Q: What does SevenNet-0 (machine-learned potential) give for Cu2Sb-type manganese aluminum germanide (P4/nmm, No. 129) (under uniaxial strain of -1% in the [001] direction)?
A: The average volume per atom is 15.0 A^3/atom.
Measurements on unstrained MnAlGe (P4/nmm) find a volume of 15.15 Å³/atom (diffraction).

Task: estimate the PBEsol result for monoclinic SnSi3Ge2N8 (Pm, No. 6).
Answer: electron effective mass 0.35 m_0